First-principles data

thortveitite-type In2Ge2O7 [C2/m], Pd substituting for Ge, 1 in 6 by r²SCAN -> computed largest gap near E_F 0.857 eV, computed energy gap between occupied and unoccupied states 0.857 eV; vs expt.: undoped In2Ge2O7 (C2/m): band gap = 4.43 eV
CuAu-ordered CuInS2 [P-4m2], Ge substituting for Cu, 1 in 8 by HSE -> computed largest gap near E_F 1.124 eV, computed energy gap between occupied and unoccupied states 0.000 eV; vs expt.: undoped CuInS2 (I-42d): band gap = 1.53 eV (bulk)
In₇P₆As [R3m, #160], Pb(In) (site 2 of 7), 1 in every 21 substituted by r²SCAN+rVV10 (remark: doubtful) -> computed largest gap near E_F 0.239 eV
ordered Mg₀.₂₅Cd₀.₇₅S [P3m1, #156] by GGA-PBEsol -> computed largest gap near E_F 1.420 eV, computed energy gap between occupied and unoccupied states 1.420 eV
Ba₃VO₅ [I4/mcm, #140] by HSE12 (remark: doubtful) -> computed largest gap near E_F 3.064 eV
MgZn₃S₂Se₂ [R3m, #160], neutral Mg(Zn) (next to 4 S), 32-atom supercell by r²SCAN -> computed largest gap near E_F 2.180 eV, computed energy gap between occupied and unoccupied states 2.180 eV
Th3P4-type Th₃As₄, Bi(As), 6.25% Bi-doped by r²SCAN -> computed largest gap near E_F 0.367 eV, computed energy gap between occupied and unoccupied states 0.367 eV; vs expt.: undoped Th3As4 (I-43d): band gap = 0.43 eV (experimental value quoted from the Gmelin handbook)
ZrBr₂I₂ [P1̄, #2], neutral Cuᵢ, 30-atom supercell by HSE06+D3(BJ) -> computed largest gap near E_F 1.727 eV, computed energy gap between occupied and unoccupied states 0.970 eV, total spin moment m_s of the cell 1 Bohr magnetons, maximum spin magnetic moment on a single atom 0.286 Bohr magnetons
Ba2OFAt [C2/m] by r²SCAN -> computed largest gap near E_F 3.361 eV, computed energy gap between occupied and unoccupied states 3.361 eV
Cd₃Zn₅S₅Se₃ [P1, #1] by r²SCAN -> computed largest gap near E_F 1.703 eV, computed energy gap between occupied and unoccupied states 1.703 eV
MnS [I4̄m2, #119], Cr(Mn), 1 in every 16 substituted by HSE (remark: doubtful) -> computed largest gap near E_F 2.055 eV
Ba₂TiO₄ [P2₁/c, #14], Zr(Ti), 1 in every 4 substituted by BEEF-vdW -> computed largest gap near E_F 4.337 eV, computed energy gap between occupied and unoccupied states 4.337 eV
CaMgP₂Se₆, nanosheet by HISS -> computed largest gap near E_F 3.535 eV, computed energy gap between occupied and unoccupied states 3.535 eV
Zn3Al2Se6 [R3] by DSH -> computed largest gap near E_F 3.459 eV, computed energy gap between occupied and unoccupied states 3.459 eV
MgO₂ [Pa3̄, #205] by HSE -> computed largest gap near E_F 6.352 eV, computed energy gap between occupied and unoccupied states 6.352 eV; vs expt.: MgO2 (Pa-3): optical gap = 4.41 eV (nanostructure, UV-Vis absorption)
BaSe₃ [Cmcm, #63], As(Se) (5-fold site), 1 in every 24 substituted by HSE -> computed largest gap near E_F 0.950 eV, computed energy gap between occupied and unoccupied states 0.950 eV, total spin moment m_s of the cell 1 Bohr magnetons, maximum spin magnetic moment on a single atom 0.318 Bohr magnetons; vs expt.: undoped BaSe3 (P-421m): band gap = 1.6 eV (powder, optical absorption edge)
NaGaGeO₄ [I4̄, #82] by HSE -> computed largest gap near E_F 5.227 eV, computed energy gap between occupied and unoccupied states 5.227 eV
In₇GaP₄As₄ [Pmm2, #25] by CAM-B3LYP -> computed largest gap near E_F 3.428 eV, computed energy gap between occupied and unoccupied states 3.428 eV
MoOCl3 [P21/c] by HSE12 -> computed largest gap near E_F 3.146 eV, computed energy gap between occupied and unoccupied states 3.146 eV, maximum spin magnetic moment on a single atom 0.481 Bohr magnetons
Cs₂Au₂SnS₄ [C2/c, #15] by GW (G0W0 from r²SCAN) -> computed largest gap near E_F 3.682 eV, computed energy gap between occupied and unoccupied states 3.682 eV
In₂GaSe₂S [P3m1, #156], neutral In(Ga) (site 1 of 2), 36-atom supercell by HSE06+D3(BJ) -> computed largest gap near E_F 1.417 eV, computed energy gap between occupied and unoccupied states 1.417 eV
M'-YTaO₄ [P2/c, #13], Cu(Ta), 1 in every 4 substituted by GAM -> computed largest gap near E_F 3.271 eV, computed energy gap between occupied and unoccupied states 0.050 eV; vs expt.: YTaO4 (P2/c): optical gap = 5.1 eV (at an unstated temperature, from absorption and luminescence, on a powder)
Zn6Se5Te [P31m] by HSE -> computed largest gap near E_F 2.290 eV, computed energy gap between occupied and unoccupied states 2.290 eV
MgPb₄S₅ [C2/m, #12], Au(Pb) (site 1 of 2), 1 in every 12 substituted by HSE -> computed largest gap near E_F 1.082 eV, computed energy gap between occupied and unoccupied states 0.000 eV